According to PBEsol, alpha-Ti (+1% uniaxial strain along [11-20], other dimensions held) has a density of states within about 0.2 eV of the Fermi level of 1.141 states/eV per atom, a mean Fermi velocity of 2.673 10⁵ m/s, an energy relative to the unstrained cell of 1.048 meV/atom and a uniaxial stress, positive in tension of 1.833 GPa. According to PBEsol, HfRuTi2N2 [No. 6] has a density of states within about 0.2 eV of the Fermi level of 0.533 states/eV per atom, a shear modulus (Hill average) of 104.0 GPa, a Young's modulus (Hill average) of 270.1 GPa, a Drude plasma energy (mean over directions) of 3.237 eV, a resistivity times mean free path, ρλ (mean over directions) of 14.87 10⁻¹⁶ Ω m² and a Poisson's ratio (Hill average) of 0.298. At the revTPSS level, ordered BaGa0.5Al3.5 [No. 115] (remark: doubtful) shows a density of states within about 0.2 eV of the Fermi level of 0.237 states/eV per atom. According to SCAN, Hf2NbCN2 [No. 139] has a density of states within about 0.2 eV of the Fermi level of 0.267 states/eV per atom. At the LAK level, Ni2SnSb [No. 187] (+1.2% biaxial strain in the (0001) plane) shows a density of states within about 0.2 eV of the Fermi level of 0.510 states/eV per atom, a mean Fermi velocity of 6.460 10⁵ m/s, an energy relative to the unstrained cell of 3.247 meV/atom and a mean in-plane stress, positive in tension of 2.393 GPa. According to HSE06, CaSc2Pt3 [No. 123] has a density of states within about 0.2 eV of the Fermi level of 0.439 states/eV per atom. At the AM05 level, Ti3Mo3Ge2Si [No. 189] (+2% uniaxial strain along [0001]) shows a density of states within about 0.2 eV of the Fermi level of 0.895 states/eV per atom, an energy relative to the unstrained cell of 3.814 meV/atom and a uniaxial stress, positive in tension of 3.945 GPa. At the r²SCAN+SOC level, ordered Ta0.5Nb0.5C [No. 187] shows a density of states within about 0.2 eV of the Fermi level of 0.402 states/eV per atom and a mean Fermi velocity of 6.525 10⁵ m/s. According to HSE06, CaIn4Zn2 [I4/mmm] has a density of states within about 0.2 eV of the Fermi level of 0.279 states/eV per atom. According to PBEsol, Hf2TaIr [No. 123] has a density of states within about 0.2 eV of the Fermi level of 0.868 states/eV per atom, a mean Fermi velocity of 3.876 10⁵ m/s, a Drude plasma energy (mean over directions) of 4.969 eV, a Drude plasma energy (in the basal plane) of 5.540 eV, a Drude plasma energy (along c) of 3.565 eV and a resistivity times mean free path, ρλ (mean over directions) of 9.775 10⁻¹⁶ Ω m². According to r²SCAN, ZrFe4Au [F-43m] has a density of states within about 0.2 eV of the Fermi level of 0.451 states/eV per atom, a spin polarisation near the Fermi level of -21.14 % and a largest spin moment on one atom of 2.652 μB. At the HSE06 level, ordered Mg3In0.5Al0.5 [No. 123] (remark: doubtful: the k-mesh, or the interpolation on it, may be too coarse) shows a density of states within about 0.2 eV of the Fermi level of 0.371 states/eV per atom. At the r²SCAN level, C15 TaCr2 (+2% uniaxial strain along [111]) shows a density of states within about 0.2 eV of the Fermi level of 0.856 states/eV per atom, an energy relative to the unstrained cell of 4.302 meV/atom and a uniaxial stress, positive in tension of 5.094 GPa. At the r²SCAN level, BaMnCoP2 [I-4m2] shows a density of states within about 0.2 eV of the Fermi level of 0.535 states/eV per atom, a shear modulus (Hill average) of 59.34 GPa, a Young's modulus (Hill average) of 147.5 GPa, an elastic constant C11 of 200.4 GPa, an elastic constant C12 of 59.34 GPa and an elastic constant C13 of 60.61 GPa. According to MS-PBEl, cubic TaC (-1% biaxial strain in the (110) plane) has a density of states within about 0.2 eV of the Fermi level of 0.298 states/eV per atom, a mean Fermi velocity of 9.890 10⁵ m/s, an energy relative to the unstrained cell of 4.527 meV/atom and a mean in-plane stress, positive in tension of -6.774 GPa. According to HSE06, B11 TiAg [P4/nmm] (+1.2% shear strain between [100] and [001]) has a density of states within about 0.2 eV of the Fermi level of 0.304 states/eV per atom, a mean Fermi velocity of 4.310 10⁵ m/s, an energy relative to the unstrained cell of 0.465 meV/atom and a shear stress of 0.707 GPa. According to AM05+SOC, Ta3Nb [Fm-3m] has a density of states within about 0.2 eV of the Fermi level of 1.394 states/eV per atom and a mean Fermi velocity of 5.450 10⁵ m/s. At the HSE06 level, LaScSe2 [R-3m] (on the lattice of YScSe2) shows a density of states within about 0.2 eV of the Fermi level of 0.417 states/eV per atom and a mean Fermi velocity of 7.189 10⁵ m/s. At the r²SCAN level, AuSn2 [No. 166] (+2.25% shear strain between [11-20] and [0001]) shows a density of states within about 0.2 eV of the Fermi level of 0.473 states/eV per atom, a mean Fermi velocity of 9.864 10⁵ m/s, an energy relative to the unstrained cell of 0.235 meV/atom and a shear stress of 0.123 GPa. According to LDA, Zr2Sn [I4/mcm] has a density of states within about 0.2 eV of the Fermi level of 0.531 states/eV per atom. When CeScSi (P-1) is measured, the ordered moment is 1.51 μB (for Ce, 1.5 K, neutron powder diffraction). According to r²SCAN, CeScSi [I4/mmm] (remark: doubtful: the cell isn't fully relaxed) has a density of states within about 0.2 eV of the Fermi level of 1.393 states/eV per atom, a spin polarisation near the Fermi level of 80.20 % and a largest spin moment on one atom of 1.153 μB. At the PBEsol level, CaNiGa6 [P4/mmm] shows a density of states within about 0.2 eV of the Fermi level of 0.285 states/eV per atom, a shear modulus (Hill average) of 38.00 GPa, a Young's modulus (Hill average) of 97.94 GPa, an elastic constant C11 of 129.0 GPa, an elastic constant C12 of 35.62 GPa and an elastic constant C13 of 59.25 GPa. According to OFR2, LaAg2Al2 [I4/mmm] (at 6 GPa) has a density of states within about 0.2 eV of the Fermi level of 0.607 states/eV per atom. At the LDA level, ordered CdS0.2Se0.8 [No. 139] shows a density of states within about 0.2 eV of the Fermi level of 0.317 states/eV per atom.